Computed values

crystal, space group, case, theory, remark, result, expt.
Ge3C2, Cm, -0.75% biaxial strain in the (001) plane, PBE, -, cell volume per atom 14.0 Å³/atom, -
MoReC2Se2, P2/m, -, SevenNet-0 (machine-learned potential), doubtful: it relaxed to a cell whose proportions differ from the given one's by over 8%, G_H 34.35 GPa; E_VRH 95.89 GPa, -
CoNiCu, P3m1, -, EAM (force field), -, cell volume per atom 11.3 Å³/atom, -
Sn, Imma, -4.5% (001) biaxial strain, PBEsol, doubtful, energy relative to the unstrained structure 46.67 meV per atom, -
Sr2TiSi2O8, P4bm, -, SevenNet-l3i5 (machine-learned potential), -, cell volume per atom 14.2 Å³/atom, "volume = 13.38 Å³/atom (293 K, diffraction)"
wurtzite GaP, -, +1% (10-10) biaxial strain, CHGNet 0.3.0 (machine-learned potential), -, energy relative to the unstrained structure 1.299 meV per atom; average in-plane stress (tensile positive) 0.914 GPa, -
SbSBr, Pnma, +1.5% (001) biaxial strain, PBE+D3(BJ), without LO-TO splitting, top zone-centre optical mode 315 cm^-1, -
La2GaInO6, R-3, -, WC, -, direction-averaged hole mass m_h (harmonic mean) 1.569 m0, -
RuFe2Pd, P4/mmm, -0.75% (100) biaxial strain, MACE-MPA-0 (machine-learned potential), not the ground state, cell volume per atom 13.7 Å³/atom, -
Rb2Se3, Cmc2_1, "uniaxial [010] strain of -2.25%, laterally clamped", PBEsol, doubtful, direction-averaged hole mass m_h (harmonic mean) 1.267 m0, -
Cd5STe4, I4/mmm, -, r²SCAN, -, D(E) averaged from about 0.2 eV below to about 0.2 eV above E_F 0.244 states/eV per atom, -
FePt, P-6m2, -, r²SCAN, doubtful: it includes the strain energy of another functional's geometry, formation energy -0.17 eV atom⁻¹, FePt (P4/mmm): formation enthalpy = -45.9 kJ/mol (give or take 0.02)
MnPSe3, R-3, at 8 GPa, rev-vdW-DF2, -, (V − V_0)/V_0 -16.04 %, -
HgZnSSe, P3m1, +1.6% biaxial strain in the (0001) plane, Stillinger-Weber (force field), -, cell volume per atom 24.3 Å³/atom, -
V2S2SeTe, P3m1, -, vdW-DF-cx, doubtful: it includes the strain energy of another functional's geometry, formation energy -0.79 eV atom⁻¹, -
In4TeSeS2, P3m1, -, PBE0, -, calculated minimum direct energy gap 1.470 eV, -